formula  space group  case  experiment  functional  result
PtSi5C5Sn  P3m1, trigonal  -  -  DFT (PBEsol)  unit-cell edge length a 3.167 Å; c-axis lattice parameter 17.05 Å; density 5.768 g cm⁻³; mean nearest-neighbor separation 1.935 Å
zinc sulfide  P3m1, trigonal  -  ZnS (10-layer polytype, P63mc): volume = 19.76 Å³/atom (diffraction)  DFT (PBE)  mean atomic volume 20.2 Å^3/atom
BaFe2ZrO6  P4/mmm  -  -  DFT (PBEsol)  mean atomic volume 10.7 Å^3/atom
Au5Sb  R32, rhombohedral  -  -  MACE-MPA-0 (machine-learned potential)  incompressibility 110 GPa
Tl2CaSi2  P4mm, tetragonal  biaxially strained by +1% in the (110) plane  -  DFT (PBEsol)  relative change in the (110) interplanar spacing -0.593 %
VTaO4  Cmmm  +0.5% biaxial strain in the (100) plane  -  PET-OMat-S (machine-learned potential)  mean atomic volume 11.6 Å^3/atom
HfSi5N8  Pm  -  -  GLLB-SC  me* 0.97 m₀
PbCdSeTe  P3m1, trigonal  -  -  r2SCAN meta-GGA  mean atomic volume 37.7 Å^3/atom